HgTl<sub>2</sub>PbBr<sub>4</sub> (space group C2/m), biaxially strained by -1.5% in the (100) plane, cell otherwise fixed by DFT-PBEsol -> hole conductivity effective mass (directional harmonic mean) 0.402 m0, strain energy per atom 2.787 meV atom⁻¹, average in-plane stress (tensile positive) -0.861 GPa
UBi<sub>2</sub>O<sub>6</sub> (space group P-3m1), biaxially strained by +1.5% in the (0001) plane, cell otherwise fixed by DSH -> theoretical electronic band gap 3.4 eV
HfCo<sub>4</sub>Zn<sub>2</sub>Ge (space group P4/mmm) by vdW-DF2 -> theoretical electronic band gap 0.0 eV
C10H10Br6IN2P (space group C2/m) by rVV10 -> V/N 16 A^3/atom
FeIr<sub>7</sub> (space group Fm-3m) by MACE-MPA-0 (machine-learned potential) (remark: not the ground state) -> Hill-averaged shear modulus G<sub>H</sub> 214.0 GPa, Young's modulus E in the Hill approximation 539.2 GPa, C<sub>11</sub> 603.1 GPa, C<sub>12</sub> 259.2 GPa, C<sub>44</sub> 247.8 GPa, Poisson's ratio (Hill) 0.260
Pb3CdSnTe5 (space group R3m), R3m order with 7% unlike pairs by DFT-r2SCAN (remark: doubtful) -> relative energy taking the R3m atomic ordering with 29% unlike-species pairs as zero 1.164 meV atom⁻¹
WO3 (space group Pm-3m), at 5 GPa by DFT-r2SCAN -> theoretical electronic band gap 0.9 eV [experimental value: WO3 (P21/c) at ambient pressure: band gap = 2.8 eV (approximate)]
C14 TiCr<sub>2</sub>, P = 6 GPa by r²SCAN+rVV10 -> theoretical electronic band gap 0.0 eV
CaLaBiZrO<sub>6</sub> (space group R3) by DFT-PBEsol (remark: doubtful) -> m<sub>e</sub>* 0.94 m0
BaScGeF (space group P4/nmm) by SevenNet-0 (machine-learned potential) (remark: without LO-TO splitting) -> maximum zone-center phonon frequency (no LO-TO splitting) 247 cm⁻¹
Rh3Ag2Cu2 (space group I4mm) by SevenNet-0 (machine-learned potential) -> V/N 15 A^3/atom
YZnAl4 (space group F-43m), on the lattice of YMgAl4 by DFT-HSE06 -> density of states within about 0.2 eV of the Fermi energy 0.637 states/eV per atom
InGa<sub>5</sub>Te<sub>3</sub>Se<sub>3</sub> (space group Cm), under biaxial strain of -0.5% in the (001) plane by r²SCAN+D3(BJ) -> a 17.06 Å, cell parameter along the b axis 3.949 Å, lattice constant c 10.41 Å, theoretical density 5.287 g/cm³, average nearest-neighbour interatomic distance 2.511 Å, shortest Te nearest-neighbour distance 2.633 Å
YSc<sub>2</sub>InN<sub>4</sub> (space group Cm) by DFT-PBEsol (remark: without LO-TO splitting) -> maximum zone-center phonon frequency (no LO-TO splitting) 599 cm⁻¹
TaNbInC (space group P-3m1) by DFT-PBEsol -> enthalpy of formation -0.5 eV atom⁻¹
Ba<sub>2</sub>UAg<sub>2</sub>S<sub>5</sub> (space group C2/m) by DFT-PBEsol -> enthalpy of formation -1.4 eV atom⁻¹
CuBiO2 (space group P63/mmc) by DFT-HSE06 -> theoretical electronic band gap 1.5 eV
Fe<sub>4</sub>Sb<sub>4</sub>Se<sub>3</sub>S (space group P1) by DFT-r2SCAN -> V/N 18 A^3/atom
triclinic sodium tin tribromide (space group No. 1), Cm order with 57% unlike pairs by GW (G₀W₀@r²SCAN) -> theoretical electronic band gap 3.2 eV
α-As2Te3 (space group C2/m), +3% uniaxial strain along [001], other dimensions held by PET-MAD-S 1.6+D3(BJ) (machine-learned potential) -> strain energy per atom 2.476 meV atom⁻¹, σ (uniaxial, tension positive) 0.856 GPa
ordered Hf<sub>0.5</sub>Ti<sub>0.5</sub>Br<sub>3</sub> (space group P-31m), biaxially strained by +4.5% in the (11-20) plane, cell otherwise fixed by r²SCAN+D3(BJ) -> average nearest-neighbour interatomic distance 2.632 Å
KAgH<sub>3</sub> (space group I4/mmm) by HSEsol -> theoretical electronic band gap 0.9 eV
Ta<sub>2</sub>MnPd<sub>9</sub> (space group P4/mmm) by DFT-r2SCAN -> density of states within about 0.4 eV of the Fermi energy 0.489 states/eV per atom, near-E<sub>F</sub> spin polarization 5.89 %, Hill-averaged shear modulus G<sub>H</sub> 89.01 GPa, Young's modulus E in the Hill approximation 232.2 GPa, C<sub>11</sub> 287.6 GPa, C<sub>12</sub> 160.2 GPa
Co<sub>2</sub>Pd<sub>3</sub>Ni<sub>4</sub> (space group C2/m) by optPBE-vdW -> magnetic moment 0.8 μB/atom
Mo3Co3Ni2 (space group Pmm2) by DFT-PBEsol -> density of states within about 0.2 eV of the Fermi energy 1.085 states/eV per atom, near-E<sub>F</sub> spin polarization -28.10 %, Hill-averaged shear modulus G<sub>H</sub> 73.49 GPa, Young's modulus E in the Hill approximation 200.5 GPa, maximum site-projected spin moment 1.463 Bohr magnetons, Poisson's ratio (Hill) 0.364
RbCrS<sub>2</sub>O<sub>8</sub> (space group P-3) by DD-r²SCANH -> magnetic moment 0.2 μB/atom [experimental value: saturation moment per atom = 0.25 μB (powder, 1.8 K, magnetisation against field)]
Bi<sub>2</sub>Ge<sub>3</sub>S<sub>3</sub>Te<sub>3</sub> (space group R3m) by HSE12s -> theoretical electronic band gap 0.0 eV
ordered MgS<sub>0.25</sub>Se<sub>0.75</sub> (space group Pmm2) by DD-PBE0 -> theoretical E<sub>g</sub> (direct) 4.298 eV
TaTi<sub>5</sub>Fe<sub>4</sub>Cu<sub>2</sub> (space group I4/mmm) by DFT (LDA) (remark: doubtful: it includes the strain energy of another functional's geometry) -> enthalpy of formation -0.3 eV atom⁻¹
CsMg<sub>2</sub>Zn<sub>2</sub>As<sub>3</sub> (space group Pmmm) by DFT-HSE06 -> theoretical E<sub>g</sub> (direct) 1.456 eV
Ba<sub>3</sub>Au<sub>2</sub>Zn<sub>2</sub>P<sub>4</sub> (space group P-3m1), under biaxial strain of -2% in the (0001) plane by DFT-r2SCAN -> a 4.233 Å, lattice constant c 16.82 Å, theoretical density 6.747 g/cm³, average nearest-neighbour interatomic distance 2.685 Å, shortest Ba nearest-neighbour distance 3.223 Å, longest Ba bond length in the first coordination shell 3.679 Å
Be<sub>2</sub>CuScTe<sub>4</sub> (space group I-42m) by DFT-PBEsol -> frequency of the lowest Γ-point optical mode (negative values denote imaginary frequencies) 60.22 cm⁻¹, relative permittivity ε<sub>r</sub> (electronic contribution, averaged over directions) 9.525, directionally averaged long-wavelength refractive index 3.086